BaCuSi4O10 (P4/ncc): calculated and measured properties

### Density
| source | value | notes |
|---|---|---|
| measured | 3.57 g/cm³ | effenbergerite, measured specific gravity, natural mineral |
| measured | 3.52 g/cm³ | effenbergerite, X-ray density |
| r²SCAN | 3.47 g/cm³ | calculated |
| r²SCAN+U | 3.47 g/cm³ | calculated |

### Volume
| source | value | notes |
|---|---|---|
| measured | 13.96 Å³/atom | diffraction |
| measured | 13.98 Å³/atom | 298 K, diffraction |
| r²SCAN | 14.14 Å³/atom | calculated |
| r²SCAN+U | 14.15 Å³/atom | calculated |